Calculated properties

1. ScNb3C4 (Cmmm), (201) surface: DFT (r2SCAN) work function 3.59 eV
2. nickel monoboride(10-13) slab (P6_3/mmc), no spin: DFT-PBEsol (remark: perhaps lowered by a distortion) surface energy 1.06 J/m2
3. NpB6O12 (C2/c): hybrid DFT (HSE06) theoretical band gap 3.56 eV
4. Ir6Ca2Li6As7 (P-6), face: (0 0 1): r2SCAN+rVV10 mean surface energy of the equilibrium shape 1.16 J/m², flatness of the equilibrium shape 1.1, elongation of the equilibrium shape 1, sphericity of the equilibrium shape 0.95, formation energy of a 5 nm particle -0.475 eV per atom, share of the equilibrium shape on {0001} 4 %
5. YScMg6 (Fm-3m): DFT (r2SCAN) formation energy -0.04 eV/atom
6. K4Li2CaSiAs4 (I-42m), As vacancy: the study of a defect in DD-RSH-CAM (with r2SCAN's lattice and size correction) defect's donor level by DD-RSH-CAM, below the conduction-band bottom 0.55 eV, defect's deepest level by DD-RSH-CAM, from the nearer band edge 0.67 eV
7. CaRaSiO4 (Pnma): an estimate of Ce³⁺'s light (PBEsol ΔSCF and a learned potential's force constants) estimated Stokes shift of Ce³⁺ 0.40 eV, estimated width of each of Ce³⁺'s two emission bands at 300 K 260 meV
8. In4NiSr(110) slab (Cmcm), no spin: DFT (r2SCAN) surface energy 0.82 J/m2
9. wurtzite aluminum antimonide: HSE06 with spin-orbit coupling excess of the least direct gap over the band gap by HSE06 with spin-orbit coupling 0.00 eV, narrowing of HSE06's band gap by spin-orbit coupling 0.24 eV
10. copper gallium oxide (Pna2_1), no spin: hybrid DFT (HSE06) formation energy -1.30 eV/atom
11. Cu2Y2O5 (Pna2_1): r2SCAN+U+rVV10 formation energy -2.54 eV/atom; vs measured: formation enthalpy -2210 kJ/mol (powder, 298.15 K)
12. BeCdSeS (Cc): r2SCAN+rVV10 volume 20.3 Å³/atom
13. Ag12RuO16P3 (F23): DFT (r2SCAN) (remark: the magnetic order is undecided) net magnetic moment 0.04 μB/atom
14. ScMgNa7Ge4Se12 (P2): DFT (r2SCAN) density 3.94 g/cm³, energy above competing phases 20 meV/atom, cohesive energy 3.44 eV/atom
15. TaGaBa2O6(110) slab (Fm-3m): DFT (r2SCAN) ionization energy 6.08 eV
16. Mg5Zn11O(OH)15F15 (P1): DFT (r2SCAN) formation energy -2.03 eV/atom
17. Al8Cu3Co5 (Pm-3m), neutral cobalt vacancy defect, Co-rich: DFT (r2SCAN) formation energy 0.36 eV
18. SnBaSb2(211) slab (I4/mcm): r2SCAN+rVV10 surface energy 0.56 J/m2
19. TaAlZnO5(001) slab (Cc): DFT (r2SCAN) (remark: may be polar) surface energy 1.57 J/m2
20. KYZnTe3 (Cmcm): G0W0 with spin-orbit coupling theoretical band gap 2.45 eV
21. MnP-type WP (Pnma), (101) surface: DFT (r2SCAN) adsorption energy of whole H2O in r2SCAN -0.77 eV
22. Zr6Y2SrN9 (P-31m): DFT (r2SCAN) volume 13.0 Å³/atom
23. Ni5Ti4Sb5(001) slab (I-4), no spin: DFT (r2SCAN) surface energy 1.63 J/m2
24. SnO2 (P21/c): r2SCAN+rVV10 formation energy -1.94 eV/atom; vs measured: SnO2 (rutile, P42/mnm): formation enthalpy -138.8 kcal/mol
25. FeSb8B7F64 (Pm), anion: F: r2SCAN+rVV10 energy of hydrolysis to HF -0.10 eV per H₂O
26. PdW2Ta(001) slab (P4_2/mmc): DFT (r2SCAN) surface energy 2.74 J/m2
27. CaLa2Co2ThO8 (P4/mmm), (001) surface: DFT (r2SCAN) (remark: may be polar) surface energy 1.95 J/m2
28. IrCa3NaO6 (R-3c): DFT (r2SCAN) formation energy -2.35 eV/atom
29. ordered Sn0.75Ge0.25S2 (P-3m1): r2SCAN+rVV10 volume 22.3 Å³/atom
30. Os4ThNa2Si2P2 (Immm): hybrid DFT (HSE06) theoretical band gap 0.00 eV
31. Nb7SeS (C2/m): DFT (r2SCAN) bulk modulus 132 GPa
32. HfMgGe3O9(20-1) slab (P-1): DFT (r2SCAN) surface energy 1.26 J/m2